Computed values

crystal & symmetry & system & theory & theoretical direct band gap [eV] & lab value \\
\hline
Ca2LiLuO12Ti4 & I4/mmm & pressure: 4 GPa & RPBE & 2.184 & - \\
ordered In0.5Ga0.5N & P3m1 & - & DFT-LDA & 0.352 & In0.5Ga0.5N (alloy, wurtzite, P63mc): band gap = 1.75 eV (film, 295 K, optical absorption) \\
In2N7Sc5 & I-4m2 & - & DFT (PBE) & 1.805 & - \\
α-Al2O3 & - & - & HSE06 hybrid DFT & 7.694 & band gap = 8.8 eV (α, 300 K) \\
ordered Hg0.25Mg0.75S0.5Se0.5 & Pmm2 & - & DFT (PBEsol) & 1.354 & - \\
HfS4Sn & - & 2D slab & DFT (PBE) & 1.043 & - \\
ordered Ge0.2Si0.8C & R3m & under biaxial strain of +3% in the (0001) plane & DFT-LDA & 3.039 & - \\
ILuPTl & R3m & under biaxial strain of -3.6% in the (0001) plane & DFT (PBEsol) & 2.288 & - \\
Ga5InP6 & P3m1 & - & r2SCAN meta-GGA & 1.509 & - \\
clausthalite (PbSe) & - & pressure: 1.5 GPa & GW (G0W0@PBE) & 0.502 & PbSe (rocksalt, Fm-3m) at ambient pressure: smallest direct gap = 0.29 eV (300 K) \\
cubic GeTe & - & - & HSE06 hybrid DFT & 0.485 & - \\
Cl6Cs2NaY & P4/mmm & pressure: 8 GPa & DFT-LDA & 3.643 & - \\